At the DFT (r2SCAN) level, a neutral S monovacancy (site 1 of 3) in a sheet of ordered WSe0.25S1.75 (36-site supercell) (remark: doubtful) shows an ionisation energy of 5.87 eV.
At the WC level, neutral Se on the S site (site 2 of 2) in monoclinic ordered PbS0.8Se0.2 (#12) (30-atom supercell, elemental reference states) (remark: doubtful: it includes the strain energy of another functional's geometry) shows a ΔEf of 0.26 eV.
According to rev-vdW-DF2, a P substitutional on Te in a sheet of copper(II) telluride (CuTe) (doped with 25% phosphorus) (remark: doubtful) has a density of states within about 0.4 eV of the Fermi energy of 0.378 states/eV per atom.
According to DFT-PBEsol, In substituting for Cd (12-fold site) in KCd13 (Fm-3c) (1 in 26) has a cell parameter a of 13.67 Å, an average distance from the dopant site to its 12 nearest neighbors of 2.996 Å and an atomic volume change ΔΩ/Ω0 of 0.519 %.
At the DFT (LDA) level, a nanosheet of 3R-molybdenum(IV) telluride (2 monolayers) (remark: doubtful) shows a CBM depth below vacuum of 4.04 eV. Experiment gives MoTe2 (P63/mmc) an electron affinity of 4.14 eV (film, 5.6 nm, UPS valence edge combined with the Tauc gap).
At the HSE06@PBE level, monoclinic Sn2GeSi3N8 (#6) shows a calculated Eg of 3.24 eV.
At the DFT-PBEsol level, an Al substitutional on Si in rhombohedral ordered IrSi0.25Ge0.75 (#146) (sublattice concentration 1/4) (remark: doubtful) shows a density of states within about 0.4 eV of the Fermi energy of 0.256 states/eV per atom.
According to DFT (LDA), the (100) surface of In2GaAs3 (I-4m2) (6.2 Å film) has a specific surface energy of 0.71 J/m^2.
According to DFT (r2SCAN), triclinic Sn2Si3C2Ge3 (#1) has a density of states within about 0.4 eV of the Fermi energy of 0.086 states/eV per atom.
At the DFT (r2SCAN) level, the (110) face of orthorhombic LaBi2 (#64) (9.2-Å-thick slab) (remark: doubtful: it includes the strain energy of another functional's geometry) shows a specific surface energy of 0.79 J/m^2.
At the DFT (LDA) level, a neutral Au monovacancy in tetragonal SrAu2Se4 (#88) (28-site supercell) shows an average outward breathing displacement of the defect's nearest neighbours of -0.437 Å and a largest displacement of a host atom of 0.959 Å.
According to DFT-PBEsol, orthorhombic TaNbO5 (#25) has a calculated largest Eg near the Fermi energy of 1.365 eV and a calculated occupied-unoccupied gap of 1.365 eV.
According to HSE06@PBE, rhombohedral NaLi3Ta4O12 (#155) has a calculated Eg of 5.06 eV.
According to DFT (LDA), a nanosheet of Janus PtSSe (3 monolayers) (remark: doubtful) has a WF of 5.57 eV.
At the MACE-MPA-0 (machine-learned potential) level, a neutral Li monovacancy in tetragonal LiRuGa4 (#123) (24-atom supercell, elemental reference states) shows a ΔEf of 0.91 eV.
At the PBE+D3(BJ) level, BiSbSe2Te (R3m) shows a calculated direct band gap of 0.330 eV. Experiment gives BiSbSe2Te (tetradymite solid solution, R-3m) a band gap of 0.3 eV (77 K, scanning tunneling spectroscopy).
According to PET-MAD-S 1.6 (machine-learned potential), the (110) face of α-lanthanum carbide (5.5-Å-thick slab) has a specific surface energy of 0.68 J/m^2.
At the DFT-PBE level, trigonal FeGa2F9 (#164) shows a formation enthalpy of -2.42 eV per atom.
At the BLYP level, the (100) surface of ScSnSe2I (I-4m2) (4.5 Å film) shows an ionisation energy of 5.38 eV.
According to DFT-PBE, the (100) face of monoclinic ordered Zr0.5Ti0.5O2 (#12) (5.1-Å-thick slab) has an ionisation energy of 5.92 eV.
At the PBE+D3(BJ) level, neutral Se on the Sn site in trigonal HfSnSSe3 (#156) (24-atom supercell, elemental reference states) shows a ΔEf of 1.78 eV.
According to DFT (r2SCAN), Ba substituting for K in K2SbNbO6 (Pmm2) (1 in 8) has a cell parameter a of 4.011 Å, a b-axis length of 8.022 Å, a c of 4.048 Å, an average distance from the dopant site to its 12 nearest neighbors of 2.823 Å and an atomic volume change ΔΩ/Ω0 of 2.982 %.
At the HSE06@PBE level, GeSi2N4 (P21/m) shows a calculated Eg of 5.21 eV.
At the PBE+D3(BJ) level, a neutral Se monovacancy in trigonal ordered AlSe0.25S0.75 (#156) (32-site supercell) shows an average outward breathing displacement of the defect's nearest neighbours of -0.259 Å and a largest displacement of a host atom of 0.276 Å.